Calculated properties

Formula  Space group  System  Functional  Remark  Result  lab value
NaCl-type KBr  -  structure from r2SCAN with the rVV10 vdW correction  HSE06 hybrid DFT  -  computed band gap 5.68 eV  band gap 7.4 eV
anti-ReO3 Cu3N  -  -  revPBE  the highest polar mode's  transverse optical phonon frequency at the Γ point 604 1/cm  -
α-TeO2  P41212  -  DFT (PBE)  -  cell parameter a 4.997 Å; c-axis lattice parameter 7.654 Å  a = 4.81, c = 7.613 Å (paratellurite, tetragonal)
ZnCr2O4  Fd-3m  -  B3LYP  the highest polar mode's  transverse optical phonon frequency at the Γ point 588 1/cm  -
brucite Mg(OH)2  P-3m1  -  vdW-DF2  without LO-TO splitting  ω_max(Γ) 3667 1/cm  highest zone-centre phonon 3698 cm⁻¹ (brucite, powder, FTIR)
MnGeAs2  I-42d  -  PBE0  -  formation enthalpy -0.24 eV per atom  -
TiAu2  I4/mmm  -  DFT (PBEsol)  -  Ti spin magnetic moment ms 0.36 μ_B  -
V6BaO11  P6_3/mmc, no. 194  -  HSEsol  -  cell parameter a 5.776 Å; c-axis lattice parameter 13.159 Å  -
WAl4  Cm  -  HSE06 hybrid DFT  -  mean atomic volume 15.9 A^3/atom  -
MgEu9B20O41S2  P6_3/m, no. 176  -  r2SCAN+rVV10  -  atomisation energy per atom 6.65 eV per atom  -
In3Gd  Pm-3m, no. 221  -  r2SCAN meta-GGA  -  formation enthalpy -0.53 eV per atom  -
NaAsS2  P2_1/c, no. 14  -  PBE0  -  computed Eg^dir 2.69 eV  band gap 2.23 eV
BaSm2ZnO5  Pnma  -  r2SCAN meta-GGA  -  mean atomic volume 14.6 A^3/atom  volume 14.64 Å³/atom (diffraction)
Hg3Bi2S2Cl8  C2/m, no. 12  -  r2SCAN+D3  -  formation enthalpy -0.93 eV per atom  -
L12 Pt3Y  Pm-3m, no. 221  -  revTPSS  -  cell parameter a 4.068 Å  a = 4.075 Å (ordered Cu3Au type)
pyrite-type PtAs2  -  -  B3LYP  -  orientation-averaged shear modulus G 92.5 GPa; Young's modulus (isotropic average) 225 GPa; ν (polycrystalline) 0.217; second-order elastic constant C11 299 GPa; second-order elastic constant C12 49.5 GPa; second-order elastic constant C13 49.5 GPa  -
CaGeO3 perovskite  Pnma  -  DFT (PBE)  -  second-order elastic constant C33 291 GPa; second-order elastic constant C44 109 GPa; second-order elastic constant C66 128 GPa  -
hP12-WB2  P6_3/mmc, no. 194  -  rVV10  -  orientation-averaged shear modulus G 218 GPa; Young's modulus (isotropic average) 532 GPa; ν (polycrystalline) 0.220; second-order elastic constant C11 586 GPa; second-order elastic constant C12 141 GPa; second-order elastic constant C13 189 GPa  -
orthorhombic CrB  -  -  B3LYP  -  formation enthalpy -0.07 eV per atom  formation enthalpy -75.31 kJ/mol, or -0.3903 eV/atom (298 K)
beta-GeS2  -  -  r2SCAN+D3  -  computed band gap 2.74 eV  GeS2 (amorphous): optical gap 3.07 eV
sanbornite (BaSi2O5)  -  -  r2SCAN0  -  cell parameter a 13.507 Å; b-axis length 7.668 Å; c-axis lattice parameter 4.620 Å  a = 13.512, b = 7.69, c = 4.634 Å (diffraction, on the paper's own axes)
zircon-type VBiO4  -  -  r2SCANh  -  cell parameter a 7.285 Å; c-axis lattice parameter 6.423 Å  a = 7.3, c = 6.457 Å (powder)
Co2ZnO4  Fd-3m, no. 227  -  r2SCAN+D4  -  computed band gap 1.66 eV  Co2ZnO4 (Fd-3m): optical gap 2.26 eV (film, optical transmission)
orthorhombic PbSrO3  Pnma, no. 62  -  revPBE+D3  -  cell parameter a 6.064 Å; b-axis length 8.406 Å; c-axis lattice parameter 5.905 Å  a = 5.951 Å (powder X-ray diffraction, on the paper's own axes)
SnBa2CsS4Cl  P2_1/c, no. 14  -  LAK  -  formation enthalpy -1.85 eV per atom  -
α-KHF2  I4/mcm  -  BLYP  -  formation enthalpy -2.30 eV per atom  formation enthalpy -927.7 kJ/mol (298.15 K)
CaCu5-type Ni5La  P6/mmm, no. 191  -  vdW-DF2  -  cell parameter a 5.150 Å; c-axis lattice parameter 4.088 Å  a = 5.016, c = 3.982 Å (CaCu5 type)
B1 SrO  -  -  optB86b-vdW  -  orientation-averaged shear modulus G 59.0 GPa; Young's modulus (isotropic average) 146 GPa; ν (polycrystalline) 0.235; second-order elastic constant C11 183 GPa; second-order elastic constant C12 45.9 GPa; second-order elastic constant C13 45.9 GPa  shear modulus 60.7 GPa (240 K, Hill average of single-crystal elastic constants), Young's modulus 142.3 GPa (300 K, Hill average of single-crystal elastic constants), Poisson's ratio 0.21 (cubic, 293 K, polycrystal average from single-crystal data), C11 173 GPa (NaCl type, single crystal, 298 K), C12 46 GPa (298 K)
eulytite (Bi4Si3O12)  -  -  HSE06 hybrid DFT  -  K0 56 GPa  -
rhombohedral FeBiO3  -  -  BLYP  -  Fe spin magnetic moment ms 3.47 μ_B  ordered moment 3.9 μB (for Fe, give or take 0.2, including the spin that spreads onto neighbouring oxygen, at 5 K, by inelastic neutron scattering, on a single crystal)
vacancy-ordered double perovskite Cs2TeBr6  -  -  HSE06, corrected for spin-orbit coupling  -  computed Eg^dir 2.87 eV  -
Ca4PrO(BO3)3  Cm  -  DFT (PBE)  of the electrons alone, at long wavelengths  refractive index n 1.79; birefringence magnitude 0.0393  -